First-principles data

Sc3In3AlN7 (space group Cm), +2% biaxial strain in the (001) plane / r²SCAN (remark: doubtful) / CBM effective mass 0.53 m_e
Bi2RuFeO6 (space group R3), +1% biaxial strain in the (0001) plane / MACE-MPA-0 (machine-learned potential) / average in-plane normal stress (+ tensile, − compressive) 0.403 GPa
AlP (space group R-3m) / GGA-PBEsol / calculated minimum vertical band gap 0.641 eV; vs measured: AlP (F-43m): smallest direct gap 3.6 eV (298 K)
In3GaTe2S2 (space group P3m1), +0.75% biaxial strain in the (0001) plane / r2SCAN+D3(BJ) / unit cell dimension a 4.064 Å / c 16.79 Å / density ρ 5.070 g cm⁻³ / mean nearest-neighbor separation 2.643 Å / shortest bond length from In to its first coordination sphere 2.573 Å / maximum first-shell bond length around indium 2.787 Å
SiSn (space group Cm), +3% biaxial strain in the (001) plane / DFT-LDA / density of states N(E) averaged over approximately E_F ± 0.4 eV 0.428 states/eV per atom
rhombohedral LaAlO3 (space group R-3c) / PBE0@PBE / calculated bandgap 6.65 eV; vs measured: band gap 5.6 eV (perovskite)
InAl3P2Sb2 (space group Pm) / MACE-MPA-0 (machine-learned potential) / formation enthalpy -0.28 eV atom⁻¹
SnS (space group P-6m2) / MACE-MPA-0 (machine-learned potential) / B_0 48 GPa; vs measured: SnS (alpha): bulk modulus 36.6 GPa
PdNi (space group R-3m), -1.5% biaxial strain in the (0001) plane / GGA-PBE / unit cell dimension a 2.659 Å / c 12.85 Å / density ρ 10.46 g cm⁻³ / mean nearest-neighbor separation 2.635 Å / shortest bond length from Pd to its first coordination sphere 2.635 Å / maximum first-shell bond length around palladium 2.659 Å
YGaAlN3 (space group Cm), +1.5% shear strain between [001] and [100] / HSE06@PBE / calculated bandgap 3.63 eV
LuCoTeSe (space group P3m1) / GGA-PBEsol / mean atomic volume 19.9 Å³ per atom
IrNiGeSi (space group Pmn21), on the lattice of IrPtGeSi / r²SCAN / density of states N(E) averaged over approximately E_F ± 0.2 eV 0.189 states/eV per atom
ferroelectric orthorhombic hafnium(IV) oxide / DFT-LDA / calculated minimum vertical band gap 4.511 eV; vs measured: HfO2 (monoclinic, P21/c): smallest direct gap 5.61 eV (powder, 300 K, diffuse reflectance)
Nb3MoN4 (space group Pmm2), +3% uniaxial strain along [010] / r²SCAN / calculated bandgap 0.00 eV
gamma-gallium monoselenide, -3% biaxial strain in the (0001) plane / HSE06@PBE / calculated bandgap 1.93 eV; vs measured: unstrained GaSe (R3m): band gap 2.0 eV
LiCu2 (space group P-3m1) / PBE+D3(BJ) / mean atomic volume 11.6 Å³ per atom
GaAlAsSb (space group Pmm2) / GGA-PBE / lowest ω_opt(Γ) (< 0 if imaginary) 68.83 1/cm
cubic SrF2 (space group Fm-3m), +1.6% biaxial strain in the (110) plane, other dimensions held / r²SCAN / calculated bandgap 7.44 eV
SrBaO2 (space group R-3m), at 4 GPa / GGA-PBE / calculated bandgap 2.60 eV
SnGeSeTe (space group Pmn21) / rev-vdW-DF2 / formation enthalpy -0.23 eV atom⁻¹
Ag6ZnSn (space group Pmm2), at 5 GPa / GGA-PBEsol / mean atomic volume 16.4 Å³ per atom
CSi3 (space group R-3m) / DFT-LDA / density of states N(E) averaged over approximately E_F ± 0.2 eV 0.290 states/eV per atom / G_Hill 35.59 GPa / modulus of elasticity (Hill average) 97.89 GPa / second-order elastic constant C11 253.7 GPa / second-order elastic constant C12 102.8 GPa / second-order elastic constant C13 64.02 GPa
Pd3Hg (space group Pm-3m) / r2SCAN+rVV10 / mean atomic volume 16.0 Å³ per atom
Mg2CdZnO4 (space group P4/mmm), +2% biaxial strain in the (110) plane, other dimensions held / HSE06@PBE / calculated minimum vertical band gap 3.491 eV
Al2NP (space group P3m1) / GGA-PBE (remark: without LO-TO splitting) / top zone-centre optical mode 722 1/cm
MnFe2Ni (space group P3m1) / GGA-PBE (remark: doubtful) / formation enthalpy 0.05 eV atom⁻¹
Ni3Zn3GaBi (space group Amm2) / r²SCAN / density of states N(E) averaged over approximately E_F ± 0.2 eV 0.449 states/eV per atom
In2Al3As5 (space group R3m), +3% biaxial strain in the (0001) plane / HSEsol / calculated bandgap 1.34 eV
CsCl (caesium chloride) (space group Pm-3m), -3% biaxial strain in the (110) plane / AM05 / calculated minimum vertical band gap 5.438 eV; vs measured: unstrained CsCl (Pm-3m): band gap 8.3 eV
Sr2ZrSnO6 (space group C2/m) / DFT-LDA (remark: doubtful) / harmonic mean of the directional hole effective masses 2.117 m_e
hcp osmium / GGA-PBE / mean atomic volume 14.2 Å³ per atom; vs measured: volume 13.99 Å³/atom (diffraction)
MnNiS2 (space group Fd-3m) / MACE-MPA-0 (machine-learned potential) / B_0 80 GPa